{"formula": "Ti2Hf2O7", "sg": "C2/m", "case": "in the unit cell of Lu2Hf2O7", "xc": "LAK", "net spin moment [Bohr magnetons per atom]": 0.18}
{"formula": "Mg2GdNi9", "sg": "R-3m", "xc": "GGA-PBEsol", "remark": "doubtful", "net spin moment [Bohr magnetons per atom]": 0.44}
{"formula": "Mo2NbVSe8", "sg": "Pmm2", "xc": "HSE12s", "net spin moment [Bohr magnetons per atom]": 0.16}
{"formula": "NdZnIn3", "sg": "I4mm", "xc": "mBEEF", "net spin moment [Bohr magnetons per atom]": 0.71}
{"formula": "Mg2VTaN4", "sg": "P2/m", "xc": "HSE06", "net spin moment [Bohr magnetons per atom]": 0.00}
{"formula": "Mn5In", "sg": "Cmmm", "xc": "vdW-DF-C09", "net spin moment [Bohr magnetons per atom]": 0.54}
{"formula": "Cs2CuNiCl6", "sg": "P-3m1", "case": "on the lattice of Rb2CuNiCl6", "xc": "r²SCAN", "remark": "doubtful", "net spin moment [Bohr magnetons per atom]": 0.30}
{"formula": "V2Cr3Ru", "sg": "R-3m", "xc": "GGA-PBEsol", "net spin moment [Bohr magnetons per atom]": 0.08}
{"formula": "CoAuAgIn", "sg": "I-4m2", "case": "6 GPa", "xc": "WC", "net spin moment [Bohr magnetons per atom]": 0.00}
{"formula": "Ni3Zn", "sg": "I4/mmm", "xc": "r²SCAN", "net spin moment [Bohr magnetons per atom]": 0.30}
{"formula": "YCo2As2", "sg": "I4/mmm", "xc": "HSE03", "net spin moment [Bohr magnetons per atom]": 0.40}
{"formula": "Cu3Au-type MnPt3", "case": "parallel spins", "xc": "r²SCAN", "net spin moment [Bohr magnetons per atom]": 1.22, "measured": "MnPt3 (Pm-3m): saturation moment per atom = 1.01 μB"}